Poisson's ratio, by material and method

### cubic ReO3 (Pm-3m)
| source | value | notes |
|---|---|---|
| r2SCAN meta-GGA | 0.281 | calculated |
| DFT (PBE) | 0.276 | calculated |
| DFT (PBEsol) | 0.285 | calculated |
| measured | 0.212 | cubic, 300 K, Hill average from single-crystal elastic constants, ultrasonic pulse |
| measured | 0.235 | cubic, 293 K, Hill average from single-crystal elastic constants, resonance |

### RbCdF3 (Pm-3m)
| source | value | notes |
|---|---|---|
| DFT (PBE) | 0.318 | calculated |
| SevenNet-0 (machine-learned potential) | 0.32 | calculated |
| RPBE | 0.327 | calculated |
| measured | 0.316 | cubic perovskite, 298 K, Hill average of single-crystal elastic constants, ultrasonic pulse |

### Bi12GeO20 (I23)
| source | value | notes |
|---|---|---|
| HSE06 hybrid DFT | 0.283 | calculated |
| DFT-LDA | 0.27 | calculated |
| DFT (PBEsol) | 0.265 | calculated |
| measured | 0.216 | cubic, single crystal, 295 K, Hill average of single-crystal constants, adiabatic, resonance |
| measured | 0.28 | - |

### bct In
| source | value | notes |
|---|---|---|
| DFT (PBEsol) | 0.45 | calculated |
| r2SCAN meta-GGA | 0.434 | calculated |
| DFT (PBE) | 0.443 | calculated |
| measured | 0.455 | A6 (tetragonal) |
| measured | 0.45 | cast |
| measured | 0.441 | polycrystal, 298 K |
| measured | 0.4498 | 293 K |

### filled skutterudite LaFe4Sb12
| source | value | notes |
|---|---|---|
| r2SCAN meta-GGA | 0.16 | calculated |
| DFT (PBEsol) | 0.242 | calculated |
| DFT (PBE) | 0.231 | calculated |
| measured | 0.23 | skutterudite, 298 K, 99% dense |

### fcc Sr
| source | value | notes |
|---|---|---|
| r2SCAN meta-GGA | 0.299 | calculated |
| DFT (PBEsol) | 0.281 | calculated |
| DFT-LDA | 0.294 | calculated |
| measured | 0.28 | α (A1), 298 K |

### hexagonal ReB2 (P63/mmc)
| source | value | notes |
|---|---|---|
| r2SCAN meta-GGA | 0.178 | calculated |
| DFT (PBEsol) | 0.184 | calculated |
| DFT-LDA | 0.186 | calculated |
| measured | 0.163 | polycrystal, 300 K, resonant ultrasound spectroscopy |
| measured | 0.21 | hexagonal ReB2 type, 295 K, resonant ultrasound spectroscopy |

### hcp Tm
| source | value | notes |
|---|---|---|
| DFT (PBE) | 0.224 | calculated |
| DFT (PBEsol) | 0.223 | calculated |
| r2SCAN meta-GGA | 0.208 | calculated |
| measured | 0.213 | hcp |

### Np (Pnma)
| source | value | notes |
|---|---|---|
| DFT (PBEsol) | 0.238 | calculated |
| r2SCAN meta-GGA | 0.218 | calculated |
| CHGNet 0.3.0 (machine-learned potential) | 0.422 | calculated |
| measured | 0.22 | polycrystal, 298 K, From ultrasonic longitudinal and shear speeds |

### cubic ZrO2 (Fm-3m)
| source | value | notes |
|---|---|---|
| DFT-LDA | 0.311 | calculated |
| DFT (PBEsol) | 0.31 | calculated |
| r2SCAN meta-GGA | 0.304 | calculated |
| measured | 0.31 | cubic, 298 K |

### 211 MAX phase Ta2AlC
| source | value | notes |
|---|---|---|
| DFT (PBEsol) | 0.237 | calculated |
| DFT-LDA | 0.24 | calculated |
| DFT (PBE) | 0.238 | calculated |
| measured | 0.2 | 211 MAX phase |

### Ti3AlC (Pm-3m)
| source | value | notes |
|---|---|---|
| DFT (PBEsol) | 0.227 | calculated |
| HSE06 hybrid DFT | 0.219 | calculated |
| r2SCAN meta-GGA | 0.228 | calculated |
| measured | 0.25 | powder |

### Ni3Sn4 (C2/m)
| source | value | notes |
|---|---|---|
| DFT (PBE) | 0.292 | calculated |
| DFT (PBEsol) | 0.294 | calculated |
| r2SCAN meta-GGA | 0.289 | calculated |
| measured | 0.33 | monoclinic |

### cubic SrF2 (Fm-3m)
| source | value | notes |
|---|---|---|
| PBE0 | 0.287 | calculated |
| DFT (PBEsol) | 0.298 | calculated |
| HSE06 hybrid DFT | 0.287 | calculated |
| measured | 0.29 | cubic, 293 K, polycrystal average from single-crystal data |

### C40 TaSi2 (P6222)
| source | value | notes |
|---|---|---|
| DFT (PBEsol) | 0.193 | calculated |
| r2SCAN meta-GGA | 0.184 | calculated |
| r2SCAN+rVV10 | 0.185 | calculated |
| measured | 0.19 | 295 K, resonant ultrasound spectroscopy |
| measured | 0.1892 | single crystal, resonant ultrasound spectroscopy |

### alpha-Fe
| source | value | notes |
|---|---|---|
| DFT (PBEsol) | 0.3 | calculated |
| DFT (PBE) | 0.309 | calculated |
| r2SCAN meta-GGA | 0.337 | calculated |
| measured | 0.28 | welded |
| measured | 0.293 | 293 K, soft |
| measured | 0.292 | 298 K |
| measured | 0.288 | 300 K |